Crystal & Space group & System & measured & Functional & Remark & Result \\
\hline
C$_{17}$H$_{10}$FN$_3$O$_2$ & #2 & P = 3 GPa & - & HSE06+D3(BJ) & doubtful: the cell isn't fully relaxed & wavenumber of the lowest-lying optical phonon at the Brillouin zone centre (negative if imaginary) 40.41 cm^-1 \\
carbon dioxide & #136 & P = 2 GPa & CO2 (Pa-3) at ambient pressure: volume = 14.82 Å³/atom (150 K, diffraction) & LDA & - & average volume per atom 11.1 Å³/atom \\
MgCd4S3Se2 & R3m & - & - & HSE12 & - & conduction-band effective mass 0.17 m₀ \\
Ti$_2$Mg$_2$SrO$_7$ & #8 & ordered, space group Cm, 50% unlike pairs & - & rigid-ion Morse (force field) & - & Voigt–Reuss–Hill shear modulus 57.60 GPa; modulus of elasticity (Hill average) 149.9 GPa; highest Γ-point phonon frequency of the simulation cell 848.4 cm^-1; Poisson's ratio (Voigt–Reuss–Hill average) 0.301; longitudinal wave velocity of the polycrystalline aggregate 7.054 km/s; transverse wave speed c$_T$ in a polycrystalline solid 3.764 km/s \\
ordered Mg$_{0.125}$Zn$_{0.875}$O & #8 & under biaxial strain of -0.8% in the (100) plane & - & PBEsol & - & average volume per atom 11.8 Å³/atom \\
Ge$_2$H$_6$O$_2$S & #63 & -0.75% [010] uniaxial strain & - & evGW0@r2SCAN & - & calculated minimum direct energy gap 5.708 eV \\
ordered Ta$_{0.25}$Nb$_{0.75}$Ni$_2$ & #156 & under biaxial strain of -0.5% in the (10-10) plane & - & r2SCAN & - & lattice parameter c 7.705 Å; D$_{calc}$ 10.21 g/cm³; average nearest-neighbor distance 2.475 Å; shortest Ta nearest-neighbour distance 2.726 Å; first-shell Ta bond distance (max.) 2.989 Å; strain along the (10-10) plane normal 0.443 % \\
ordered Si$_{0.5}$Ge$_{0.5}$O$_2$ & #82 & - & - & vdW-DF2 & - & average volume per atom 15.9 Å³/atom \\
Zn$_2$MgO$_3$ & #119 & - & - & r2SCAN & doubtful: it includes the strain energy of another functional's geometry & enthalpy of formation -2.07 eV/atom \\
A15 triniobium germanide & - & - & - & AM05 & - & average DOS within approximately ±0.2 eV of the Fermi level 1.436 states/eV per atom \\
Sn$_3$Pd$_8$ & #12 & +1.5% [100] uniaxial strain & - & r2SCAN+D3(BJ)-ATM & - & total energy per atom referenced to zero strain 0.674 meV per atom; uniaxial stress (tension positive) 1.036 GPa \\
SnNi$_2$Cr & #221 & - & - & MACE-MPA-0 (machine-learned potential) & not the ground state & enthalpy of formation 0.04 eV/atom \\
RuNaS$_2$ & #164 & - & - & HSE06 & doubtful: a missing or small moment may come from starting with too little spin, or none & calculated E$_{gap}$ 0.00 eV \\
SrFeSn3 & I4mm & - & - & PET-OMat-S (machine-learned potential) & without LO-TO splitting & highest phonon wavenumber at q = 0 (without LO–TO splitting) 244 cm^-1 \\
Fe4UC4 & I4/m, tetragonal & - & - & r2SCAN & doubtful: the cell is unstable against strain in DFT & elastic constant C$_{44}$ 117.5 GPa; Poisson's ratio (Voigt–Reuss–Hill average) 0.302; longitudinal wave velocity of the polycrystalline aggregate 5.976 km/s; transverse wave speed c$_T$ in a polycrystalline solid 3.180 km/s; elastic-constant Debye temperature T$_D$ 486.5 K \\
zinc blende beryllium monosulfide & #216 & biaxially strained by +1.5% in the (111) plane, cell otherwise fixed & - & HSE06 & - & average nearest-neighbor distance 2.108 Å; shortest S nearest-neighbour distance 2.108 Å; first-shell S bond distance (max.) 2.126 Å \\
RbTiSe2 & C2/c & - & - & r2SCAN & - & maximum site-projected spin moment 0.877 Bohr magnetons \\
GdAg2In & Fm-3m & - & - & mBEEF & - & average DOS within approximately ±0.4 eV of the Fermi level 0.375 states/eV per atom; spin polarization around the Fermi energy -23.01 %; maximum site-projected spin moment 6.951 Bohr magnetons \\
Ti10ON & P-1 & - & - & TASK & - & average DOS within approximately ±0.4 eV of the Fermi level 0.670 states/eV per atom \\
HgBeGeSe$_4$ & #82 & - & - & PBEsol & doubtful & static dielectric constant κ 14.2 \\
CdGeBr$_4$ & #12 & - & - & rev-vdW-DF2 & - & Voigt–Reuss–Hill shear modulus 9.16 GPa; modulus of elasticity (Hill average) 23.64 GPa; Poisson's ratio (Voigt–Reuss–Hill average) 0.291 \\
Co2AgAl4 & R-3m & spins alternating (11-20) planes & - & r2SCAN & doubtful: it includes the strain energy of another functional's geometry & energy relative to the ferromagnetically initialized state 45.43 meV per Co atom \\
Mo$_2$Ta$_3$Nb$_4$ & #164 & P = 2 GPa & - & HSEsol+SOC & - & calculated E$_{gap}$ 0.00 eV \\
BaCu2S2 & I4/mmm & +5.4% shear strain between [001] and [100] & - & MACE-MPA-0 (machine-learned potential) & - & wavenumber of the lowest-lying optical phonon at the Brillouin zone centre (negative if imaginary) 45.36 cm^-1 \\
HfV2SSe5 & P3m1 & on the lattice of HfZr2SSe5 & - & TASK & - & magnetic moment per atom 0.24 μB per atom \\
CoMoNbTi & #44 & - & - & r2SCAN & - & average DOS within approximately ±0.2 eV of the Fermi level 1.060 states/eV per atom; mean carrier speed at the Fermi energy 3.064 10⁵ m/s; Voigt–Reuss–Hill shear modulus 63.47 GPa; modulus of elasticity (Hill average) 171.9 GPa; Poisson's ratio (Voigt–Reuss–Hill average) 0.354; longitudinal wave velocity of the polycrystalline aggregate 5.862 km/s \\
Al$_2$CuNi & #44 & under biaxial strain of +1% in the (001) plane & - & MS-B86bl & - & calculated E$_{gap}$ 0.00 eV \\
C$_{16}$H$_{48}$Ge$_4$Al$_2$P$_2$ & #2 & - & - & r2SCAN+rVV10 & doubtful & harmonic mean of the directional hole effective masses 3.337 m₀ \\
ordered HgS$_{0.25}$Te$_{0.75}$ & #215 & under biaxial strain of -1.5% in the (001) plane & - & r2SCAN & - & total energy per atom referenced to zero strain 1.719 meV per atom; average in-plane normal stress (+ tensile, − compressive) -0.573 GPa \\
YScGa2N4 & I-4m2 & - & - & PBEsol & - & enthalpy of formation -0.98 eV/atom \\
CuKRbP & #11 & - & - & PBE0 & - & calculated minimum direct energy gap 2.627 eV \\
ordered Na$_{0.25}$Li$_{0.75}$O & #2 & ordered, space group P-1, 56% unlike pairs & - & PBEsol & doubtful: the cells may differ in a second way, such as a distortion that only some of them made, so their differences needn't come from the stated change & D$_{calc}$ 2.271 g/cm³; average nearest-neighbor distance 1.774 Å \\